First-principles data

formula & space group & method & remark & result & experiment \\
\hline
Fe2As & P4/nmm & PBEsol & - & formation enthalpy -0.11 eV/atom & - \\
CeRu4P12 & Im-3 & PBE & - & lattice parameter a 8.087 angstrom & a = 8.038 Å (filled skutterudite) \\
α-aluminum oxide & - & B3LYP & - & atomic volume 8.6 Å³ per atom & volume 8.47 Å³/atom (diffraction) \\
Ti$_{2}$GaN MAX phase & - & BLYP & - & lattice parameter a 3.060 angstrom; unit cell dimension c 13.412 angstrom & a = 3 Å (hexagonal) \\
rutile manganese(II) fluoride & #136 & LDA & the highest polar mode's & zone-center transverse-optic mode frequency ω$_{TO}$ 384 1/cm & - \\
monoclinic chromium(III) chloride & - & r²SCAN+rVV10 & - & net magnetization 0.75 μB per atom & CrCl3 (rhombohedral low-temperature phase, R-3): saturation moment per atom 0.75 μB (in a saturating field, 2 K, magnetization) \\
wakefieldite (yttrium orthovanadate) & - & HSE06+D3 & - & theoretical energy gap 4.61 eV & band gap 3.8 eV \\
triclinic tungsten oxytetrafluoride & #2 & rVV10 & - & atomic volume 14.2 Å³ per atom & WOF4 (C2/m): volume 14.86 Å³/atom (diffraction) \\
FeGa3 & P42/mnm & r²SCAN+D4 & - & theoretical smallest valence-to-conduction band separation at the same k-point 0.88 eV & - \\
monoclinic Mg$_{7}$Si$_{4}$O$_{14}$(OH)$_{2}$ & #5 & LDA & - & K$_{0}$ 154 GPa & Mg1.75SiH0.5O4 (alloy, wadsleyite, Imma): bulk modulus 153 GPa (single crystal, hydrous; K0' fixed at 4, single-crystal X-ray diffraction) \\
tetragonal La$_{3}$Si$_{2}$ & #127 & revPBE+D3 & - & net magnetization 0.00 μB per atom & - \\
melilite-type Ca$_{2}$ZnSi$_{2}$O$_{7}$ & - & RPBE & - & formation enthalpy -2.59 eV/atom & - \\